Simulation summary

Within DFT-LDA, B2 AlIr (Pm-3m) (in the AlCu lattice) (remark: doubtful) is found to have an electronic DOS in a window of about ±0.2 eV centered on the Fermi energy of 0.217 states/eV per atom. Within r2SCAN+rVV10, Ca2BiNbO6 (Amm2) (remark: doubtful) is found to have a hole effective mass (harmonic mean over directions) of 1.557 m_e. monoclinic SrScGa8 (C2/m) was studied in PET-OMat-S (machine-learned potential), where its Voigt–Reuss–Hill shear modulus equals 20.46 GPa, its polycrystalline Young's modulus (Hill) equals 54.61 GPa, its νH equals 0.334, its aggregate compressional wave velocity VP equals 3.821 km/s, its vt (polycrystal) equals 1.907 km/s and its θD^el equals 233.2 K. cubic AlCo (Pm-3m) (in the HfCo lattice) was studied in GGA-PBEsol (remark: doubtful), where its Drude plasma energy ħω_p averaged over directions equals 3.456 eV and its ρ0λ averaged over transport directions equals 14.91 10⁻¹⁶ Ω m². Within MACE-MPA-0 (machine-learned potential), trigonal Pt2CuAl2 (P3m1) is found to have a lowest q = 0 optical phonon frequency ν_opt (minus sign if imaginary) of 94.29 cm^-1. rhombohedral Co2Ni3Cu2 (R3m) was studied in MACE-MPA-0 (machine-learned potential), where its cell volume per atom equals 11.2 Å³ per atom. Within r²SCAN, TiCu (P-6m2) is found to have a heat of formation of 0.15 eV/atom. In experiments on TiCu (P4/nmm), the formation enthalpy is -22.25 kJ/mol (calorimetry). cubic Ba2CrReO6 (Fm-3m) was studied in SevenNet-l3i5 (machine-learned potential) (remark: without LO-TO splitting), where its highest Γ-point phonon frequency equals 642 cm^-1. ScInN2 (R-3m) (+1% biaxial strain in the (10-10) plane) was studied in GGA-PBEsol (remark: without LO-TO splitting), where its highest Γ-point phonon frequency equals 569 cm^-1. orthorhombic NbWO4 (Cmmm) (ε_[100] = -1.6%, uniaxial) was studied in r²SCAN, where its cell volume per atom equals 11.3 Å³ per atom. Within revTPSS, monoclinic VMo2GeSi5 (Cm) (remark: doubtful: it includes the strain energy of another functional's geometry) is found to have a heat of formation of -0.57 eV/atom. cubic niobium (Im-3m) (pressure: 6 GPa) was studied in SevenNet-l3i5 (machine-learned potential), where its cell volume per atom equals 17.7 Å³ per atom. In the lab, Nb (Im-3m) at ambient pressure shows a volume of 18.07 Å³/atom (diffraction). rhombohedral scandium aluminate (R3c) (under biaxial strain of +3% in the (0001) plane, other dimensions fixed) was studied in GGA-PBE, where its calculated band gap equals 4.35 eV. trigonal HfSn3S7Se (P3m1) (pressure: 1.5 GPa) was studied in HSE06@PBE, where its calculated band gap equals 1.34 eV. Within DFT-LDA, tetragonal KCuVN2 (P-4m2) is found to have a magnetic moment of 0.02 μB per atom. orthorhombic titanium trialuminide (Pmm2) was studied in GGA-PBEsol, where its vt (polycrystal) equals 4.466 km/s and its θD^el equals 586.2 K. Measurements on TiAl3 (I4/mmm) find a Debye temperature of 681 K (single crystal, 295 K, from elastic constants, ultrasonic velocities). monoclinic WPt6Al6 (Cm) (under biaxial strain of -3% in the (001) plane) was studied in GGA-PBEsol (remark: doubtful), where its elastic strain energy equals 12.82 meV per atom and its mean in-plane stress σ∥ (positive = tensile) equals -1.003 GPa. trigonal In3GaSe3S (P3m1) was studied in PET-OMAD-S+D3(BJ) (machine-learned potential), where its lowest q = 0 optical phonon frequency ν_opt (minus sign if imaginary) equals 20.75 cm^-1. Within GGA-PBE, trigonal GaAl2P2Sb (P3m1) is found to have an elastic modulus C44 of 34.81 GPa, a νH of 0.250, an empirical-model Hv of 5.772 GPa, an aggregate compressional wave velocity VP of 5.679 km/s, a vt (polycrystal) of 3.280 km/s and a θD^el of 376.1 K. Within GGA-PBEsol, tetragonal yttrium niobate (P-4m2) (pressure: 5 GPa) is found to have a hole effective mass (harmonic mean over directions) of 1.319 m_e. Within GGA-PBEsol, orthorhombic tritungsten carbide (Pnma) (under biaxial strain of -2.4% in the (010) plane) is found to have a cell volume per atom of 12.6 Å³ per atom. hexagonal K5AgS3 (P-62m) was studied in GGA-PBEsol, where its electron band mass equals 0.31 m_e. cubic titanium dioxide (Fd-3m) (under biaxial strain of +3% in the (001) plane) was studied in GGA-PBE, where its ε(0) equals 7.9. Measurements on unstrained TiO2 (phase not stated) find a static permittivity of 100 (typical value). Within GGA-PBEsol, orthorhombic ordered GaP0.25As0.75 (Amm2) is found to have an electron band mass of 0.05 m_e. In experiments on GaP0.25As0.75 (alloy, F-43m), the electron mass is 0.15 m_e (5.7e+18 carriers per cm³, 300 K, n-type, reflectivity and Faraday rotation).